Formula & Symmetry & Method & Result & experiment \\
\hline
KRbNaInF6 & F-43m & N12-SX & theoretical band gap 7.69 eV & - \\
Mo2Nb2CN3 & Pmm2 & vdW-DF-cx & density of states within about 0.2 eV of the Fermi level 0.269 states/eV per atom & - \\
Ni3Sb & P6_3/mmc & MACE-MPA-0 (machine-learned potential) & volume 12.9 Å³ per atom & Ni3Sb (Pmmn): volume 13.02 Å³/atom (diffraction) \\
Hf2ZrTi3Nb3Ga3 & Cmm2 & r²SCAN & energy of formation -0.28 eV per atom & - \\